First-principles data

crystal; symmetry; system; functional; remark; result; lab value
Co2GaAl; P4/mmm; (001) surface, ending in half a plane of GaAl over 2 Co; DFT-r2SCAN; -; "outer atoms move out from slab middle (Ga) -0.08 Å; outer atoms move out from slab middle (Al) -0.16 Å"; -
bixbyite In2O3; Ia-3; Na on In's site, site 24d at 0.28 0 0.25, in the growth that favours it most; r2SCAN with HSE06 band edges; further charges may be stable; "formation energy with Fermi level at valence band top (charge 0) 3.53 eV; formation energy with Fermi level at valence band top (charge -1) 4.93 eV; formation energy with Fermi level at valence band top (charge -2) 6.51 eV"; -
Hf2PdSb3; P-4m2; (100) facet, terminated by HfPdSb over HfSb2; DFT-r2SCAN; -; work function 4.41 eV; -
beta-Ga2O3; C2/m; (V_{O}–Ti_{Ga}) defect complex; DFT-HSE06; shallow levels aren't counted; "highest stable charge 3 e; lowest stable charge 0 e"; -
zinc blende CdSe; F-43m; self-trapped hole (STH); r2SCAN+rVV10; no self-trapped carrier was found; trapping energy 0.00 eV; -
La3Pd2ZnIn3; P-62m; (10-10) facet, terminated by half a layer of LaZnIn over In; DFT-r2SCAN; -; "outer atoms move out from slab middle (In) 0.02 Å; outer atoms move out from slab middle (Zn) -0.26 Å; outer atoms move out from slab middle (La) -0.18 Å"; -
Sr6Pd2Au; P-31m; (10-11) facet, terminated by Sr over Sr and Pd; DFT-r2SCAN; -; outer atoms move out from slab middle (Sr) -0.16 Å; -
L12 ScAl3; -; (111) facet, terminated by ScAl3 over ScAl3; DFT-r2SCAN; -; "outer atoms move out from slab middle (Sc) -0.04 Å; outer atoms move out from slab middle (Al) 0.14 Å"; -
RbLiHfS3; Cmcm; S_{i} center; DFT-HSE06; -; "transition level above valence band (+2/+1) 0.17 eV; transition level below conduction band (+2/+1) 2.34 eV; transition level above valence band (-1/-2) 2.45 eV; transition level below conduction band (-1/-2) 0.06 eV"; -
FrHg2F7; Cmmm; -; r2SCAN+rVV10; -; "layer thickness between outermost nuclei 4.76 Å; layer spacing in the crystal 6.51 Å; shortest contact between layers 2.54 Å"; -
Ba2Ge2Te5; Pna21; (100) surface, ending in 2 Te over Ba, from the bulk band edges; r2SCAN+rVV10; -; electron affinity 3.43 eV; -
scheelite-type KTcO4; -; Ba_{K} center; r2SCAN with HSE06 band edges; "further charges may be stable; Its formation energy is below zero at every Fermi level, so either the crystal takes up this defect in bulk, or a competing phase that would limit it isn't listed"; "transition level above valence band (+1/0) 3.33 eV; transition level below conduction band (+1/0) 1.44 eV"; -
MgGe2O5; P-1; Mg_{Ge} center, 1b lattice site, (x, y, z) = (0, 0, 0.5), growth limit where this defect forms most easily; r2SCAN with HSE06 band edges; -; "formation energy with Fermi level at valence band top (charge +1) 3.60 eV; formation energy with Fermi level at valence band top (charge -1) 4.94 eV; formation energy with Fermi level at valence band top (charge -2) 6.58 eV"; -
ZnCN2; I-42d; (110) surface, ending in N over C; DFT-r2SCAN; -; surface energy 0.42 J/m2; -
double perovskite Ba2MgMoO6; -; Dy_{Ba} center; DFT-HSE06; "further charges may be stable; 4f levels left out"; "transition level above valence band (+1/0) 2.97 eV; transition level below conduction band (+1/0) 0.48 eV"; -
Ba3Ta2S7; Cmmm; -; r2SCAN+rVV10; -; "nearest neighbours (Ta–S) 2.37 Å; nearest neighbours (Ba–S) 3.23 Å"; -
Sr3SiO5; I4/mcm; (112) facet, terminated by half a layer of Sr over O, from the bulk band edges; DFT-r2SCAN; -; electron affinity -2.01 eV; -
ordered Ba0.5Sr0.5AgP; P-3m1; (0001) facet, terminated by half a layer of Ba over AgP; r2SCAN+rVV10; The ionisation energy lies outside the usual range, so it may be wrong; work function 1.74 eV; -
L10 MnIr; P4/mmm; Ir and Mn on each other's sites, charge: 0; DFT-r2SCAN; -; energy to exchange two nearby atoms 1.31 eV; -
LiMg4Os2H13; P63/mmc; Dy_{Li} center; r2SCAN with HSE06 band edges; further charges may be stable; "zero phonon line (hole capture at charge +1) 3.67 eV; relaxation energy (hole capture at charge +1) 0.55 eV; mean phonon energy (hole capture at charge +1) 72 meV; lower bound on the Huang Rhys factor (hole capture at charge +1) 7.5; classical barrier to nonradiative capture (hole capture at charge +1) 4.47 eV; emission peak if radiative (hole capture at charge +1) 3.12 eV"; -
Li4PbO4; Cmcm; (112) facet, terminated by Li over 2 O, from the bulk band edges; DFT-r2SCAN; -; ionization energy 6.18 eV; -
Ag4CdSi2S7; Cc; S_{Cd} center; DFT-HSE06; -; "transition level above valence band (+1/0) 0.23 eV; transition level below conduction band (+1/0) 2.15 eV; transition level above valence band (0/-1) 0.87 eV; transition level below conduction band (0/-1) 1.51 eV; transition level above valence band (-1/-2) 1.32 eV; transition level below conduction band (-1/-2) 1.06 eV"; -
PtSn4; Ccce; (010) facet, terminated by 2 Sn over Pt; DFT-r2SCAN; -; work function 4.20 eV; PtSn4 (orthorhombic PtSn4, Ccce): work function = 4.7 eV (film, (010) face, photoemission secondary electron cut-off)
Ca5MnO6; C2/m; (201) surface, ending in half a plane of Mn over O, from the bulk band edges; r2SCAN+U; -; ionization energy 3.72 eV; -